First-principles data

At the PET-OMat-S (machine-learned potential) level, Co8Ir3Rh5 (No. 156) shows an elastic constant C44 of 101.7 GPa and a Poisson's ratio (Hill average) of 0.248.
According to GGA-PBEsol, As2BaCdCs2 (No. 115) has an elastic constant C44 of 5.79 GPa, a Poisson's ratio (Hill average) of 0.316, a longitudinal speed of sound in a polycrystal of 2.571 km/s, a transverse speed of sound in a polycrystal of 1.333 km/s and an elastic Debye temperature of 133.9 K.
At the PET-OMat-S (machine-learned potential) level, Mn5Nb4V (No. 123) shows an elastic constant C44 of 65.56 GPa, a Poisson's ratio (Hill average) of 0.314, a longitudinal speed of sound in a polycrystal of 6.261 km/s, a transverse speed of sound in a polycrystal of 3.260 km/s and an elastic Debye temperature of 450.7 K.
According to PET-OMat-S+D3(BJ) (machine-learned potential), AuAlS2 (R-3m) has an elastic constant C44 of 3.53 GPa, a Poisson's ratio (Hill average) of 0.391, a longitudinal speed of sound in a polycrystal of 4.292 km/s, a transverse speed of sound in a polycrystal of 1.817 km/s and an elastic Debye temperature of 229.1 K.
At the PET-OMAD-S (machine-learned potential) level, C2GaSTi4 (No. 187) shows an elastic constant C44 of 129.4 GPa, a Poisson's ratio (Hill average) of 0.202, a longitudinal speed of sound in a polycrystal of 7.657 km/s, a transverse speed of sound in a polycrystal of 4.678 km/s and an elastic Debye temperature of 658.8 K.
At the EAM (force field) level, CuAg3Al3 (R3) shows an elastic constant C44 of 32.44 GPa, a highest zone-centre vibration of the computed cell of 266.9 cm⁻¹, an energy of mixing from Ag4Al3 and Cu4Al3 in the R3 structure of 4.806 meV/atom, a Poisson's ratio (Hill average) of 0.363, a longitudinal speed of sound in a polycrystal of 4.942 km/s and a transverse speed of sound in a polycrystal of 2.293 km/s.
According to PET-OMat-S (machine-learned potential), Ir4Ru5 (No. 139) has an elastic constant C44 of 261.5 GPa, a highest zone-centre vibration of the computed cell of 227.8 cm⁻¹, a Poisson's ratio (Hill average) of 0.229, a longitudinal speed of sound in a polycrystal of 5.982 km/s, a transverse speed of sound in a polycrystal of 3.547 km/s and an elastic Debye temperature of 484.2 K.
At the PET-OMAD-S (machine-learned potential) level, CGe9 (No. 160) shows an elastic constant C44 of 37.58 GPa, a Poisson's ratio (Hill average) of 0.265, a Vickers hardness (empirical estimate) of 6.157 GPa, a longitudinal speed of sound in a polycrystal of 4.861 km/s, a transverse speed of sound in a polycrystal of 2.751 km/s and an elastic Debye temperature of 332.7 K.
At the PET-OMat-S (machine-learned potential) level, MgZr6Sn (P-6m2) shows an elastic constant C44 of 39.28 GPa, a Poisson's ratio (Hill average) of 0.322, a longitudinal speed of sound in a polycrystal of 4.745 km/s, a transverse speed of sound in a polycrystal of 2.434 km/s and an elastic Debye temperature of 287.6 K.
At the SevenNet-l3i5 (machine-learned potential) level, Au5ScY4 (No. 123) shows an elastic constant C44 of 25.57 GPa, a Poisson's ratio (Hill average) of 0.388, a longitudinal speed of sound in a polycrystal of 3.402 km/s, a transverse speed of sound in a polycrystal of 1.458 km/s and an elastic Debye temperature of 172.9 K.
At the MEAM (force field) level, Fe6Nb7 μ phase shows an elastic constant C44 of 53.00 GPa, a Poisson's ratio (Hill average) of 0.378, a longitudinal speed of sound in a polycrystal of 5.433 km/s, a transverse speed of sound in a polycrystal of 2.407 km/s and an elastic Debye temperature of 328.1 K.
According to MACE-MPA-0 (machine-learned potential), Mg2Sc3Ag (P4/mmm) has an elastic constant C44 of 45.59 GPa and a Poisson's ratio (Hill average) of 0.273.
According to r²SCAN, Cs2TlMnCl6 (Fm-3m) has an elastic constant C44 of 8.33 GPa, a largest spin moment on one atom of 4.055 μB, a Poisson's ratio (Hill average) of 0.329, a longitudinal speed of sound in a polycrystal of 2.983 km/s, a transverse speed of sound in a polycrystal of 1.505 km/s and an elastic Debye temperature of 160.7 K.
According to PET-OMat-S (machine-learned potential), Co4Hf5Pd (No. 123) has an elastic constant C44 of 46.47 GPa, a Poisson's ratio (Hill average) of 0.357, a longitudinal speed of sound in a polycrystal of 4.038 km/s, a transverse speed of sound in a polycrystal of 1.901 km/s and an elastic Debye temperature of 251.7 K.
According to HSE06, CuNiTiW (No. 99) (remark: doubtful) has an elastic constant C44 of 111.3 GPa and a Poisson's ratio (Hill average) of 0.324.
According to GGA-PBEsol, ordered Hg0.5Zn0.5Se (No. 122) has an elastic constant C44 of 28.81 GPa, a Poisson's ratio (Hill average) of 0.342, a longitudinal speed of sound in a polycrystal of 3.510 km/s, a transverse speed of sound in a polycrystal of 1.720 km/s and an elastic Debye temperature of 195.6 K.
At the MACE-MPA-0 (machine-learned potential) level, Gd2InPd6 (No. 164) shows an elastic constant C44 of 9.71 GPa, a Poisson's ratio (Hill average) of 0.390, a longitudinal speed of sound in a polycrystal of 3.528 km/s, a transverse speed of sound in a polycrystal of 1.498 km/s and an elastic Debye temperature of 187.2 K.
According to PET-MAD-S 1.6 (machine-learned potential), F2RuY2 (No. 139) has an elastic constant C44 of 34.53 GPa, a Poisson's ratio (Hill average) of 0.316, a longitudinal speed of sound in a polycrystal of 5.288 km/s, a transverse speed of sound in a polycrystal of 2.745 km/s and an elastic Debye temperature of 361.6 K.
At the SevenNet-0 (machine-learned potential) level, Y3Bi2S (P-3m1) shows an elastic constant C44 of 35.37 GPa, a Poisson's ratio (Hill average) of 0.359, a longitudinal speed of sound in a polycrystal of 3.541 km/s, a transverse speed of sound in a polycrystal of 1.663 km/s and an elastic Debye temperature of 183.9 K.
According to GGA-PBEsol, AlAs4BGa2 (No. 160) has an elastic constant C44 of 42.04 GPa, a Poisson's ratio (Hill average) of 0.254, a Vickers hardness (empirical estimate) of 7.028 GPa, a longitudinal speed of sound in a polycrystal of 5.390 km/s, a transverse speed of sound in a polycrystal of 3.096 km/s and an elastic Debye temperature of 374.8 K.
At the GGA-PBEsol level, wurtzite mercury(II) selenide shows an elastic constant C44 of 11.69 GPa, a Poisson's ratio (Hill average) of 0.376, a longitudinal speed of sound in a polycrystal of 2.946 km/s, a transverse speed of sound in a polycrystal of 1.315 km/s and an elastic Debye temperature of 143.7 K. Experiment gives HgSe (F-43m) a Poisson's ratio of 0.361 (isotropic average of measured elastic constants) and a Debye temperature of 151 K.
At the r²SCAN level, CuScSe2 (No. 164) shows an elastic constant C44 of 20.08 GPa, a Poisson's ratio (Hill average) of 0.345, a longitudinal speed of sound in a polycrystal of 4.527 km/s, a transverse speed of sound in a polycrystal of 2.203 km/s and an elastic Debye temperature of 274.6 K.
According to PET-OMat-S (machine-learned potential), TiPtAu (P4/nmm) has an elastic constant C44 of 74.22 GPa and a Poisson's ratio (Hill average) of 0.346.
At the PET-OMat-S (machine-learned potential) level, CsKNaP (No. 164) (remark: doubtful: it relaxed to a cell whose proportions differ from the given one's by over 8%) shows an elastic constant C44 of 4.06 GPa, a Poisson's ratio (Hill average) of 0.180, a longitudinal speed of sound in a polycrystal of 2.420 km/s, a transverse speed of sound in a polycrystal of 1.512 km/s and an elastic Debye temperature of 146.1 K.
At the PET-OMat-S (machine-learned potential) level, AgNiSc2 (No. 123) shows an elastic constant C44 of 42.33 GPa, a Poisson's ratio (Hill average) of 0.325, a longitudinal speed of sound in a polycrystal of 4.786 km/s, a transverse speed of sound in a polycrystal of 2.439 km/s and an elastic Debye temperature of 310.1 K.
According to GGA-PBEsol, Mg3ZnC4N8 (R-3m) has an elastic constant C44 of 4.68 GPa, a highest zone-centre vibration of the computed cell of 2105 cm⁻¹, an energy of mixing from MgCN2 and ZnCN2 in the R-3m structure of 1.118 meV/atom and a Poisson's ratio (Hill average) of 0.382.
According to PET-OMAD-S (machine-learned potential), Mo4PtTa5 (No. 123) has an elastic constant C44 of 56.64 GPa, a Poisson's ratio (Hill average) of 0.363, a longitudinal speed of sound in a polycrystal of 4.558 km/s, a transverse speed of sound in a polycrystal of 2.116 km/s and an elastic Debye temperature of 279.4 K.
According to PET-OMat-S (machine-learned potential), As2Cu2Y (No. 164) has an elastic constant C44 of 23.46 GPa, a Poisson's ratio (Hill average) of 0.341, a longitudinal speed of sound in a polycrystal of 4.503 km/s, a transverse speed of sound in a polycrystal of 2.213 km/s and an elastic Debye temperature of 278.2 K.
At the PET-OMat-S (machine-learned potential) level, AsC2GaMn4 (No. 187) shows an elastic constant C44 of 54.98 GPa, a Poisson's ratio (Hill average) of 0.349, a longitudinal speed of sound in a polycrystal of 6.110 km/s, a transverse speed of sound in a polycrystal of 2.939 km/s and an elastic Debye temperature of 437.7 K.
According to r²SCAN, Co5Pd3 (No. 139) has an elastic constant C44 of 100.5 GPa and a largest spin moment on one atom of 2.111 μB.
According to MACE-MPA-0 (machine-learned potential), TlNO2 (P3121) has an elastic constant C44 of 3.58 GPa, a Poisson's ratio (Hill average) of 0.422, a longitudinal speed of sound in a polycrystal of 2.144 km/s, a transverse speed of sound in a polycrystal of 0.788 km/s and an elastic Debye temperature of 101.7 K.
According to PET-OMat-S (machine-learned potential), MnFe2Ni3 (P4/mmm) has an elastic constant C44 of 117.8 GPa and a Poisson's ratio (Hill average) of 0.287.